DFT results

Na2NbF6 in P42/mnm / HSE06 hybrid DFT / maximum phonon frequency ω_max at Γ (HSE06, no NAC): 604 cm-1 / HSE06 I_IR of the most intense line: 632 km/mol per formula unit / volume-normalized sum of all IR mode intensities calculated with HSE06: 16.83 km/mol per Å³ / HSE06-calculated ratio of the strongest infrared line's strength to the summed strength of all lines: 28 % / ν (strongest IR line, HSE06): 491 cm-1
1T-MnO2 in P-3m1 / HSE06+D3 / maximum phonon frequency ω_max at Γ (HSE06, no NAC): 645 cm-1 / HSE06-calculated ratio of the strongest infrared line's strength to the summed strength of all lines: 98 % / HSE06 I_IR of the most intense line: 3418 km/mol per formula unit / volume-normalized sum of all IR mode intensities calculated with HSE06: 110.61 km/mol per Å³ / ν (strongest IR line, HSE06): 463 cm-1 [measured: MnO2 (lambda, delithiated spinel, Fd-3m): highest zone-centre phonon 640 cm⁻¹ (powder, ex situ Raman mapping)]
Sm2Mn2O7 in Fd-3m / HSE06 hybrid DFT / maximum phonon frequency ω_max at Γ (HSE06, no NAC): 687 cm-1
lithium hexachlorozirconate (Li2ZrCl6) in No. 162 / HSE06 hybrid DFT / maximum phonon frequency ω_max at Γ (HSE06, no NAC): 323 cm-1 / HSE06 I_IR of the most intense line: 1482 km/mol per formula unit / volume-normalized sum of all IR mode intensities calculated with HSE06: 18.21 km/mol per Å³ / HSE06-calculated ratio of the strongest infrared line's strength to the summed strength of all lines: 41 % / ν (strongest IR line, HSE06): 164 cm-1
TiCr2O5 in No. 63 / HSE06 hybrid DFT / maximum phonon frequency ω_max at Γ (HSE06, no NAC): 826 cm-1 / HSE06 I_IR of the most intense line: 2079 km/mol per formula unit / volume-normalized sum of all IR mode intensities calculated with HSE06: 100.09 km/mol per Å³ / HSE06-calculated ratio of the strongest infrared line's strength to the summed strength of all lines: 24 % / ν (strongest IR line, HSE06): 474 cm-1
tetraphosphorus triselenide (P4Se3) in No. 62 / HSE06+D3 / maximum phonon frequency ω_max at Γ (HSE06, no NAC): 518 cm-1 / HSE06-calculated ratio of the strongest infrared line's strength to the summed strength of all lines: 28 % / HSE06 I_IR of the most intense line: 62 km/mol per formula unit / volume-normalized sum of all IR mode intensities calculated with HSE06: 1.28 km/mol per Å³
copper(II) metavanadate (CuV2O6) in No. 2 / HSE06 hybrid DFT (remark: relaxed again to a volume 8% larger than its try's) / maximum phonon frequency ω_max at Γ (HSE06, no NAC): 1041 cm-1 / HSE06 I_IR of the most intense line: 2847 km/mol per formula unit / volume-normalized sum of all IR mode intensities calculated with HSE06: 84.02 km/mol per Å³ / HSE06-calculated ratio of the strongest infrared line's strength to the summed strength of all lines: 29 %
Ba2Cu3O5 in Cmmm / HSE06 hybrid DFT / maximum phonon frequency ω_max at Γ (HSE06, no NAC): 593 cm-1 / HSE06 I_IR of the most intense line: 1552 km/mol per formula unit / volume-normalized sum of all IR mode intensities calculated with HSE06: 39.82 km/mol per Å³ / HSE06-calculated ratio of the strongest infrared line's strength to the summed strength of all lines: 26 % / ν (strongest IR line, HSE06): 524 cm-1
dinickel orthosilicate (Ni2SiO4) in No. 227 / HSE06 hybrid DFT / maximum phonon frequency ω_max at Γ (HSE06, no NAC): 845 cm-1 / HSE06 differential Raman cross section per unit volume of the most intense peak above 50 cm⁻¹: 20.3 10⁻⁹ per cm and steradian / total Raman scattering efficiency above 50 cm⁻¹ (HSE06, LO modes excluded): 27.0 10⁻⁹ per cm and steradian / area of the most intense Raman band as a percentage of the total spectral area (HSE06): 75 % / dominant Raman peak frequency from the HSE06 hybrid functional: 845 cm-1 [measured: highest zone-centre phonon 849 cm⁻¹ (spinel, Raman)]
CoAs2O6 in P-31m / HSE06 hybrid DFT / maximum phonon frequency ω_max at Γ (HSE06, no NAC): 761 cm-1 / HSE06 I_IR of the most intense line: 2715 km/mol per formula unit / volume-normalized sum of all IR mode intensities calculated with HSE06: 68.93 km/mol per Å³ / HSE06-calculated ratio of the strongest infrared line's strength to the summed strength of all lines: 44 % / ν (strongest IR line, HSE06): 569 cm-1
SnNaSbTe3 in No. 156 / HSE06 hybrid DFT / maximum phonon frequency ω_max at Γ (HSE06, no NAC): 165 cm-1 / HSE06 differential Raman cross section per unit volume of the most intense peak above 50 cm⁻¹: 117186 10⁻⁹ per cm and steradian / total Raman scattering efficiency above 50 cm⁻¹ (HSE06, LO modes excluded): 326438 10⁻⁹ per cm and steradian / area of the most intense Raman band as a percentage of the total spectral area (HSE06): 36 % / dominant Raman peak frequency from the HSE06 hybrid functional: 61 cm-1
hawleyite (cadmium monosulfide) / HSE06 hybrid DFT / maximum phonon frequency ω_max at Γ (HSE06, no NAC): 227 cm-1 / HSE06 I_IR of the most intense line: 567 km/mol per formula unit / volume-normalized sum of all IR mode intensities calculated with HSE06: 11.13 km/mol per Å³ / HSE06-calculated ratio of the strongest infrared line's strength to the summed strength of all lines: 100 % / ν (strongest IR line, HSE06): 227 cm-1 [measured: CdS (F-43m): highest zone-centre phonon 246 cm⁻¹ (film, 4.1 nm, 100 K, in situ resonant Raman)]